Computed values

PET-OMAD-S (machine-learned potential) gives cuprite (Cu2O) (-0.5% biaxial strain in the (001) plane) an average volume per atom of 12.6 Å³ per atom. Experimentally, unstrained Cu2O (Pn-3m) has a volume of 12.97 Å³/atom (diffraction). DFT (PBEsol) predicts that BGaP2 (P-4m2, #115) has an average volume per atom of 15.5 Å³ per atom. DFT (r2SCAN) predicts that hcp Re (P6_3/mmc, #194) (remark: doubtful) has a mean density of states in a window of roughly ±0.2 eV centred on EF of 0.796 states/eV per atom. r2SCAN+D4 gives BeMg3 (P6_3/mmc, #194) (remark: doubtful: it includes the strain energy of another functional's geometry) a formation energy from the elements of 0.24 eV atom⁻¹. TPSS predicts that Ga2InN3 (P3m1, #156) (remark: doubtful: the gap is so narrow that the bands may be inverted) has a mh* (harmonic average over directions) of 0.141 m_0. DFT (r2SCAN) predicts that rock-salt ScAs (Fm-3m) has a room-temperature resistivity of 17.6 μΩ-cm. Measurements on it find a resistivity of 219 μΩ cm (powder, 300 K, four-lead). hybrid DFT (HSE06) predicts that zinc-blende CdTe (F-43m, #216) (+0.75% biaxial strain in the (111) plane) has a computed energy band gap of 1.36 eV. Measurements on unstrained CdTe (F-43m) find a band gap of 1.5 eV (bulk). DFT (PBEsol) gives rock-salt SrTe (Fm-3m) (+3.6% biaxial strain in the (111) plane) a longitudinal wave speed cL in a polycrystal of 3.455 km s⁻¹, a shear sound speed (polycrystalline) of 2.047 km s⁻¹ and a Debye temperature from elastic constants of 201.9 K. PBEsol+D3+SOC predicts that antifluorite Rb2Se (Fm-3m) has a conduction-band effective mass of 0.31 m_0. DFT (PBEsol) predicts that GeHf2 (I4/mcm, #140) (at 3 GPa) has a product of resistivity and electron mean free path along the c direction of 10.11 10⁻¹⁶ Ω m². GFN1-xTB (tight binding) predicts that wurtzite CuCl (P63mc) has a conduction-band effective mass of 0.40 m_0. Measurements on CuCl (F-43m) find an electron mass of 0.5 m_e (quoted handbook value). DFT-LDA gives CaF2 (Fm-3m) (at 10 GPa) a mh* (harmonic average over directions) of 1.741 m_0. DFT (PBE) gives rock-salt BaSe (Fm-3m, #225) (-1% biaxial strain in the (001) plane) a strain energy per atom of 2.152 meV per atom and a mean in-plane normal stress in the tension-positive convention of -0.937 GPa. DFT (PBEsol) predicts that cubic F2Sr (+0.75% biaxial strain in the (110) plane) (remark: without LO-TO splitting) has a highest Γ-point phonon frequency of 283 1/cm. When unstrained F2Sr (fluorite, Fm-3m) is measured, the highest zone-centre phonon is 383 cm⁻¹ (300 K). DFT (PBEsol) gives AlCNbW (P-6m2, #187) a formation energy from the elements of -0.33 eV atom⁻¹. DFT (PBEsol) predicts that antifluorite Li2Te (at 1.5 GPa) has a unit-cell parameter a of 6.342 Å, a ρ_calc of 3.685 g/cm³, a mean nearest-neighbour distance of 2.746 Å, a smallest first-neighbour distance of lithium of 2.746 Å, a longest Li bond length in the first coordination shell of 2.746 Å and a ΔV/V0 of -4.847 %. Experiment gives Li2Te (fluorite, Fm-3m) at ambient pressure a = 6.5 Å (X-ray diffraction) and a density of 3.39 g/cm³ (X-ray).